Calculated properties

With DFT-LDA, we obtain for GeGa₂Te₄ (R-3m, no. 166) an elastic constant C33 of 40.01 GPa and an elastic constant C44 of 6.84 GPa.
Calculations on wurtzite CdSe (P63mc) with revPBE+D3 yield an elastic constant C33 of 72.54 GPa, an elastic constant C44 of 10.02 GPa, a Poisson's ratio (Hill average) of 0.402, a longitudinal speed of sound in a polycrystal of 3.388 km/s, a transverse speed of sound in a polycrystal of 1.373 km/s and an elastic Debye temperature of 152.4 K. Experimentally, CdSe (P63mc) has a C33 of 81.7 GPa, a C44 of 13.17 GPa (single crystal, 298 K), a Poisson's ratio of 0.37, a longitudinal speed of sound of 3.63 km/s, a transverse speed of sound of 1.54 km/s (300 K) and a Debye temperature of 180 K.
With GGA-PBEsol, we obtain for ordered Mg₀.₅Cd₀.₂₅Zn₀.₂₅S (R-3m, no. 166) an elastic constant C33 of 149.1 GPa, an elastic constant C44 of 41.42 GPa, a Poisson's ratio (Hill average) of 0.282, a longitudinal speed of sound in a polycrystal of 5.825 km/s, a transverse speed of sound in a polycrystal of 3.211 km/s and an elastic Debye temperature of 409.3 K.
With GGA-PBE, we obtain for Li2Ca4ZnCd (R-3m) an elastic constant C33 of 53.85 GPa and an elastic constant C44 of 13.66 GPa.
Calculations on 2H-WTe2 (P63/mmc) with r²SCAN+rVV10 yield an elastic constant C33 of 43.52 GPa, an elastic constant C44 of 19.34 GPa and a Poisson's ratio (Hill average) of 0.181.
With rVV10, we obtain for ordered GaTe₀.₂₅Se₀.₂₅S₀.₅ (P3m1, no. 156) an elastic constant C33 of 37.71 GPa, an elastic constant C44 of 9.26 GPa and a Poisson's ratio (Hill average) of 0.264.
With GGA-PBEsol, we obtain for alpha-quartz germanium(IV) oxide (P3₂21, no. 154) an elastic constant C33 of 102.8 GPa, an elastic constant C44 of 31.68 GPa, a longitudinal speed of sound in a polycrystal of 4.091 km/s, a transverse speed of sound in a polycrystal of 2.430 km/s and an elastic Debye temperature of 335.4 K. When it is measured, the C33 is 118.8 GPa (single crystal, Brillouin scattering), the C44 is 38.6 GPa (single crystal, Brillouin scattering), the longitudinal speed of sound is 4.1 km/s (α-quartz, polycrystal) and the transverse speed of sound is 2.55 km/s (α-quartz, polycrystal). When GeO2 (rutile, P42/mnm) is measured, the Debye temperature is 773.3 K (293 K, from elastic constants, Hill average of single-crystal elastic constants, ultrasonic pulse).
Calculations on Sn₂Mo (P6₂22, no. 180) with r2SCAN meta-GGA yield an elastic constant C33 of 272.7 GPa, an elastic constant C44 of 77.44 GPa, a Poisson's ratio (Hill average) of 0.252, a longitudinal speed of sound in a polycrystal of 5.071 km/s, a transverse speed of sound in a polycrystal of 2.921 km/s and an elastic Debye temperature of 359.0 K.
With GGA-PBE, we obtain for AgLiCl₂ (P3m1, no. 156) an elastic constant C33 of 44.55 GPa and an elastic constant C44 of 5.54 GPa.
With PBE+D3(BJ), we obtain for hafnium(IV) selenide (HfSe₂) (P-3m1, no. 164) (keeping the HfS₂ lattice) an elastic constant C33 of 126.9 GPa and an elastic constant C44 of 36.34 GPa.
With GGA-PBEsol, we obtain for NbVLi₂O₆ (R-3, no. 148) an elastic constant C33 of 291.8 GPa, an elastic constant C44 of 106.8 GPa, a Poisson's ratio (Hill average) of 0.220, a longitudinal speed of sound in a polycrystal of 8.182 km/s, a transverse speed of sound in a polycrystal of 4.904 km/s and an elastic Debye temperature of 754.7 K.
Calculations on ordered Sc₀.₅Al₀.₅N (R-3m, no. 166) with DFT-LDA yield an elastic constant C33 of 535.9 GPa, an elastic constant C44 of 151.3 GPa, a Poisson's ratio (Hill average) of 0.219, a longitudinal speed of sound in a polycrystal of 10.33 km/s, a transverse speed of sound in a polycrystal of 6.197 km/s and an elastic Debye temperature of 964.2 K.
With GGA-PBEsol, we obtain for rutile SnO2 (P42/mnm) (at 5 GPa) an elastic constant C33 of 431.9 GPa and an elastic constant C44 of 92.77 GPa. Experiment gives SnO2 (cassiterite (rutile structure), P42/mnm) at ambient pressure a C33 of 449.6 GPa (298 K) and a C44 of 103.1 GPa (298 K).
Calculations on Cu₂MgN₂ (P-3m1, no. 164) with GGA-PBE yield an elastic constant C33 of 135.0 GPa, an elastic constant C44 of 56.79 GPa, a Poisson's ratio (Hill average) of 0.315, a longitudinal speed of sound in a polycrystal of 5.781 km/s, a transverse speed of sound in a polycrystal of 3.005 km/s and an elastic Debye temperature of 455.0 K.
With GGA-PBEsol, we obtain for hexagonal tungsten monocarbide an elastic constant C33 of 989.0 GPa, an elastic constant C44 of 321.9 GPa, a Poisson's ratio (Hill average) of 0.207, a longitudinal speed of sound in a polycrystal of 7.143 km/s, a transverse speed of sound in a polycrystal of 4.340 km/s and an elastic Debye temperature of 656.4 K. Experimentally, WC (P-6m2) has a C33 of 972 GPa (single crystal), a C44 of 328 GPa (single crystal, ultrasonic pulse-echo), a Poisson's ratio of 0.22 (298 K), a longitudinal speed of sound of 7.04 km/s (ceramic, hot-pressed, 2.8 wt% W2C, about 1% porosity), a transverse speed of sound of 4.4 km/s (ceramic, 98.5% dense, sound velocity measurement) and a Debye temperature of 621 K (calorimetric, per gram-atom basis, average or preferred value, low-temperature heat capacity).
With rev-vdW-DF2, we obtain for PbMgO₂ (P4mm, no. 99) an elastic constant C33 of 13.09 GPa, an elastic constant C44 of 1.89 GPa and a Poisson's ratio (Hill average) of 0.298.
Calculations on RuO2 (P42/mnm) with GGA-PBEsol yield an elastic constant C33 of 579.0 GPa, an elastic constant C44 of 115.4 GPa and a Poisson's ratio (Hill average) of 0.346.
With GGA-PBEsol, we obtain for wurtzite aluminium antimonide an elastic constant C33 of 110.7 GPa, an elastic constant C44 of 23.05 GPa, a Poisson's ratio (Hill average) of 0.276, a Vickers hardness (empirical estimate) of 4.311 GPa, a longitudinal speed of sound in a polycrystal of 4.699 km/s and a transverse speed of sound in a polycrystal of 2.616 km/s. Experimentally, AlSb (F-43m) has a longitudinal speed of sound of 4.85 km/s (298 K) and a transverse speed of sound of 2.84 km/s. Experimentally, AlSb (zinc blende, F-43m) has a microindentation hardness of 400 kgf/mm² (20 g load, PMT-3 microhardness tester). Experimentally, AlSb (zincblende, F-43m) has a Poisson's ratio of 0.33.
With GGA-PBE, we obtain for SnBaO₂Se (P4/mmm, no. 123) an elastic constant C33 of 132.1 GPa, an elastic constant C44 of 27.57 GPa, a Poisson's ratio (Hill average) of 0.246, a longitudinal speed of sound in a polycrystal of 4.747 km/s, a transverse speed of sound in a polycrystal of 2.755 km/s and an elastic Debye temperature of 335.3 K.
With GGA-PBE, we obtain for ordered MgS₀.₅Se₀.₅ (P-4m2, no. 115) an elastic constant C33 of 62.32 GPa, an elastic constant C44 of 26.06 GPa, a Poisson's ratio (Hill average) of 0.341, a longitudinal speed of sound in a polycrystal of 5.280 km/s, a transverse speed of sound in a polycrystal of 2.592 km/s and an elastic Debye temperature of 296.8 K.
With GGA-PBEsol, we obtain for Mg₃SeTe₂ (I-4m2, no. 119) an elastic constant C33 of 46.73 GPa, an elastic constant C44 of 17.45 GPa, a Poisson's ratio (Hill average) of 0.357, a longitudinal speed of sound in a polycrystal of 3.913 km/s, a transverse speed of sound in a polycrystal of 1.843 km/s and an elastic Debye temperature of 197.0 K.
Calculations on Co (Fm-3m) with DFT-LDA (remark: doubtful) yield an elastic constant C33 of 487.8 GPa, an elastic constant C44 of 250.1 GPa, a highest zone-centre vibration of the computed cell of 307.8 cm⁻¹, a Poisson's ratio (Hill average) of 0.248, a longitudinal speed of sound in a polycrystal of 7.559 km/s and a transverse speed of sound in a polycrystal of 4.374 km/s. As measured, it has a C44 of 92 GPa (298 K) and a Poisson's ratio of 0.337 (β (fcc), 298 K). As measured, Co (P63/mmc) has a transverse speed of sound of 3000 m/s. As measured, Co (hcp, P63/mmc) has a longitudinal speed of sound of 5730 m/s (293 K).
Calculations on B4 zinc monoxide with GGA-PBE yield an elastic constant C33 of 196.6 GPa, an elastic constant C44 of 36.95 GPa, a Poisson's ratio (Hill average) of 0.356, a longitudinal speed of sound in a polycrystal of 5.814 km/s, a transverse speed of sound in a polycrystal of 2.748 km/s and an elastic Debye temperature of 397.6 K. Measurements on it find a C33 of 211 GPa, a C44 of 42.3 GPa (single crystal), a Poisson's ratio of 0.35 (wurtzite, Voigt average from measured single-crystal stiffnesses), a longitudinal speed of sound of 6.33 km/s, a transverse speed of sound of 2945 m/s (single crystal, thickness shear mode) and a Debye temperature of 419 K (298 K, from elastic constants, sound velocities).
Calculations on Ba2AlTaO6 (P4/mmm) with r²SCAN+D3(BJ)-ATM yield an elastic constant C33 of 245.9 GPa, an elastic constant C44 of 134.6 GPa, a Poisson's ratio (Hill average) of 0.225, a longitudinal speed of sound in a polycrystal of 6.682 km/s, a transverse speed of sound in a polycrystal of 3.982 km/s and an elastic Debye temperature of 561.3 K.